Computed values

We ran r2SCAN on SrMgO2 [P3121] and found that its computed band gap is 3.87 eV.

When Cs2Ag2HfSe2S2 [C2] is calculated with HSE06, the computed band gap is 2.82 eV.

When InGaBAlAs4 [Pm] (on the lattice of InGaBAlP4) is calculated with HSE06, the computed band gap is 0.74 eV.

When tetragonal AgGa2PSe2 [I-4m2] is calculated with LC-ωPBE, the computed band gap is 6.06 eV.

When monoclinic Ca2Zn2SiGe [C2/m] is calculated with HSE06, the computed band gap is 0.00 eV.

We ran rSCAN on tetragonal GeS2 [I-42d] (at p = 4 GPa) and found that its computed band gap is 2.42 eV. Measurements on GeS2 (amorphous) at ambient pressure find an optical gap of 3.07 eV (298 K, Tauc gap).

We ran r2SCAN on CuBS2 [I-42d] (+2.25% biaxial strain in the (100) plane) and found that its computed band gap is 2.08 eV. When unstrained CuBS2 (I-42d) is measured, the band gap is 3.61 eV (powder, UV-Vis diffuse reflectance).

When tetragonal NbSiAs [P4/nmm] (fixed NbSiSb cell) is calculated with BLYP, the computed band gap is 0.00 eV. As measured, unstrained NbSiAs (PbFCl type, P4/nmm) has a band gap of 0 eV (a metal, no gap).

When MoCd4 [Im-3m] is calculated with HISS, the computed band gap is 0.00 eV.

When tetragonal PdZn3 [I4/mmm] is calculated with N12, the computed band gap is 0.00 eV.

When tetragonal NaBaAs [P4/nmm] is calculated with HSE06, the computed band gap is 1.10 eV.

We ran B1WC on tetragonal KClF [I4/mmm] and found that its computed band gap is 4.48 eV.

We ran HSE12 on monoclinic RbNa2Sc3Se6 [Cm] and found that its computed band gap is 2.66 eV.

When tetragonal SnCd3Te4 [I-42m] is calculated with LAK, the computed band gap is 0.93 eV.

We ran PBEsol+DMFT on trigonal Co3PtNi2 [P3m1] and found that its computed band gap is 0.00 eV.

When tetragonal Sn4GeTe5 [I4] is calculated with HSE06, the computed band gap is 0.69 eV.